crystal, space group, case, theory, remark, result, experiment
BePb3S4, P-43m, -, DFT-HSE06, doubtful, calculated minimum direct energy gap 1.371 eV, -
PbCdSe2, P3m1, -, DFT-HSE06, -, calculated minimum direct energy gap 1.868 eV; directionally averaged hole effective mass (harmonic mean) 0.965 m_0, -
Cs2HgSe2, C2/m, -, DFT-HSE06, -, calculated minimum direct energy gap 2.586 eV, "Cs2HgSe2 (Pbam): optical gap = 3.0 eV (at an unstated temperature, by diffuse reflectance, on a powder)"
Ni2In-type strontium fluoride, -, -, DFT-HSE06, -, calculated minimum direct energy gap 8.143 eV; median photon energy hν for optical transitions 16.86 eV, -
alpha-B, R-3m, +1.6% biaxial strain in the (11-20) plane, GLLB-SC, -, calculated minimum direct energy gap 2.388 eV, "B (amorphous): smallest direct gap = 1.38 eV (film, from spectral dependence of imaginary permittivity, optical constants)"
K4WO5, I4, "biaxial ε∥ = +1%, (110) plane", DFT-HSE06, -, calculated minimum direct energy gap 4.734 eV; strain energy -0.042 meV per atom; mean biaxial stress (tension positive) 0.060 GPa, -
Sc2GaAlN4, I-4, "uniaxial strain ∥ [110]: +3%, transverse dimensions constant", evGW0@r2SCAN, -, calculated minimum direct energy gap 4.301 eV, -
YSb2O4Cl, P4/mmm, -, HSE12, -, calculated minimum direct energy gap 2.736 eV, -